- Pd$_8$SnGe (space group #12): r²SCAN volume per atom 16.6 Å³/atom
- Ni2Cl5F3 (space group Cm): GGA-PBEsol (remark: not the ground state) net spin moment 0.20 μ_B/atom
- InGe$_2$NbO$_8$ (space group #119): v2-sregTM theoretical energy band gap 3.25 eV
- BaZrO3 (space group I4/mcm): DD-RSH-CAM theoretical energy band gap 5.95 eV [lab value: BaZrO3 (perovskite, Pm-3m): band gap = 5.0 eV (powder, optical spectroscopy)]
- La$_2$GaAl$_2$Ge (space group #187), ε$_{biax}$ = +1% in the (0001) plane: GGA-PBEsol (remark: without LO-TO splitting) maximum zone-center phonon frequency (no LO-TO splitting) 333 cm-1
- Al$_4$Se$_3$Po$_2$ (space group #12): r²SCAN ρ 5.909 g/cm^3, mean nearest-neighbour distance 2.647 angstrom, a-axis length 12.83 angstrom, b 3.915 angstrom, c 9.656 angstrom, lattice parameter β (conventional cell) 117.9 degrees
- WPt2 (space group Immm), -2.25% uniaxial strain along [100]: GGA-PBEsol volume per atom 14.8 Å³/atom
- LiTiCu$_4$ (space group #216): GGA-PBEsol theoretical energy band gap 0.00 eV
- Ca$_3$AlN$_3$ (space group #123), under uniaxial strain of -1% in the [001] direction: r²SCAN min. optical phonon freq. at Γ (imag. as negative) 121.7 cm-1
- RuNi$_3$Ge$_2$ (space group #99): r²SCAN c-axis resistivity–mean free path product 18.32 10⁻¹⁶ Ω m²
- AsPO2F6 (space group P-1): r2SCAN+D3(BJ) (remark: without LO-TO splitting) maximum zone-center phonon frequency (no LO-TO splitting) 1205 cm-1
- TaFeIrAl (space group #216): r²SCAN volume per atom 14.2 Å³/atom